Simulation summary

MACE-MPA-0+D3(BJ) (machine-learned potential) gives Y2In2AlGaN6 [Pm, No. 6] (remark: without LO-TO splitting) a highest-frequency Γ mode without LO–TO splitting of 559 cm-1.
PBEsol+U predicts that FeCoF4 [Cmmm] has a maximum local spin moment of 3.428 μB.
GGA-PBEsol gives NiCu3 [Cmmm, No. 65] (+2.4% biaxial strain in (100), no Poisson relaxation) a near-Fermi-level density of states (DOS, window half-width ≈ 0.2 eV) of 0.513 states/eV per atom, a mean Fermi velocity ⟨vF⟩ of 4.911 10⁵ m/s, an E_strain of 14.56 meV atom⁻¹ and an average in-plane normal stress (+ tensile, − compressive) of 8.719 GPa.
GGA-PBEsol predicts that SnSe [Fm-3m] (on the lattice of GeSe) has an average nearest-neighbour interatomic distance of 2.778 Å and a Sn-site bond length averaged over the 6 nearest neighbours of 2.778 Å.
rVV10 predicts that TiCrS4 [P-6m2, No. 187] (remark: doubtful) has a ΔHf of -0.98 eV per atom.
DFT-LDA gives InNaO [P4/mmm, No. 123] (remark: doubtful: it includes the strain energy of another functional's geometry) a ΔHf of -1.10 eV per atom.
DFT-LDA gives HfMoN2 [P-3m1, No. 164] a ΔHf of -1.25 eV per atom.
GGA-PBEsol predicts that MnRu3B2C2 [P-6m2] (remark: doubtful) has a net spin moment of 0.20 μB/atom.
GGA-PBE gives CaTiO3 [P4mm, No. 99] (remark: without LO-TO splitting) a highest-frequency Γ mode without LO–TO splitting of 716 cm-1.
Measurements on MgSO4 (Pnma) find a volume of 11.35 Å³/atom (293 K, diffraction). GGA-PBEsol predicts that β-MgSO4 has a volume of 11.4 Å3/atom.
GGA-PBE gives Pb2HfTiO6 [R3m] a ρ_calc of 8.973 g/cm3, an average nearest-neighbour interatomic distance of 2.073 Å, an a-axis lattice constant of 5.750 Å and a c-axis lattice parameter of 14.28 Å.
revPBE predicts that WSTe [R3m] (R3m order with 55% unlike pairs) (remark: doubtful: it includes the strain energy of another functional's geometry) has a ΔHf of -0.31 eV per atom.
GGA-PBE gives cubic Ag2O [Pn-3m, No. 224] a minimum optical phonon frequency ω_min at the Γ point (imaginary modes negative) of 45.08 cm-1.
Experimentally, Fe (Im-3m) has a shear modulus of 80.26 GPa (298 K), a Young's modulus of 210 GPa (welded) and a C11 of 233.1 GPa (α, single crystal, 300 K, adiabatic). GGA-PBE predicts that bcc Fe has a near-Fermi-level density of states (DOS, window half-width ≈ 0.2 eV) of 0.966 states/eV per atom, a mean Fermi velocity ⟨vF⟩ of 3.966 10⁵ m/s, a spin polarisation in the vicinity of the Fermi level of 45.80 %, a Hill shear modulus of 82.79 GPa, an aggregate Young's modulus Y (VRH) of 217.1 GPa and an elastic constant C11 of 277.9 GPa.
PET-OMAD-S (machine-learned potential) gives K3NaCu4Mo4N8 [I-4m2] a volume of 15.8 Å3/atom.
DFT-LDA gives MgCdHgTe3 [P3m1, No. 156] a minimum optical phonon frequency ω_min at the Γ point (imaginary modes negative) of 18.78 cm-1.
LAK gives Ga4AlP5 [R3m, No. 160] (remark: doubtful: it includes the strain energy of another functional's geometry) a ΔHf of -0.61 eV per atom.
MACE-MPA-0+D3(BJ) (machine-learned potential) predicts that La2LuAlO6 [C2/m, No. 12] ([001] axis strained uniaxially by -0.8%) has a volume of 12.5 Å3/atom.
As measured, CoSi (P213) has a highest zone-centre phonon of 423.4 cm⁻¹ (B20 cubic, single crystal, 40 K, inelastic neutron scattering). GFN1-xTB (tight binding) predicts that B20 CoSi (remark: without LO-TO splitting) has a highest-frequency Γ mode without LO–TO splitting of 410 cm-1.
GGA-PBEsol gives Zr3Ge3N8 [R-3m, No. 166] an elastic Debye temperature θD of 519.3 K.
PET-OMat-S (machine-learned potential) predicts that MnFeNi2 [Pmmm, No. 47] (strained +3.6% in shear between [010] and [001]) (remark: not the ground state; doubtful: it relaxed to a cell whose proportions differ from the given one's by over 8%) has an E_strain of 5.009 meV atom⁻¹ and a shear stress component of 3.783 GPa.
GGA-PBEsol predicts that MgGaCH [P4/mmm, No. 123] (same cell size and shape as MgAlCH) has a near-Fermi-level density of states (DOS, window half-width ≈ 0.2 eV) of 0.119 states/eV per atom.
GGA-PBEsol predicts that FeCo3Pt2 [P3m1] (remark: doubtful) has a net spin moment of 1.35 μB/atom.
GGA-PBEsol gives Fe2CoPd2Ni3 [C2/m, No. 12] ((010) in-plane biaxial strain of -0.8%) a maximum first-shell Pd–neighbour separation r_max of 2.583 Å.
PET-OMat-S (machine-learned potential) predicts that CrAl2 [P6/mmm, No. 191] has a ΔHf of 0.04 eV per atom.
GGA-PBE gives SrCaHf2O6 [P4/mmm, No. 123] a theoretical bandgap energy of 3.79 eV.
PET-OMAD-S (machine-learned potential) gives Si5GeP8 [Pm] a volume of 20.4 Å3/atom.
GGA-PBEsol predicts that Ti2HfO5 [Cm, No. 8] has a near-Fermi-level density of states (DOS, window half-width ≈ 0.4 eV) of 0.344 states/eV per atom.
Experiment gives ZrSiO4 (I41/amd) a volume of 10.97 Å³/atom (diffraction). r²SCAN gives ZrSiO4 [Pmma] a volume of 23.0 Å3/atom.
GGA-PBE predicts that InAlPSb [Pmm2] has a bulk modulus B0 of 54 GPa.
GGA-PBE gives PbTiO2S [P4/mmm] (at 5 GPa) (remark: doubtful: the gap is so narrow that the bands may be crossed or inverted) a theoretical bandgap energy of 0.14 eV.
As measured, KCrO2 (R-3m) has a volume of 11.97 Å³/atom (diffraction). GGA-PBE predicts that KCrO2 [C2/m, No. 12] has a volume of 12.2 Å3/atom.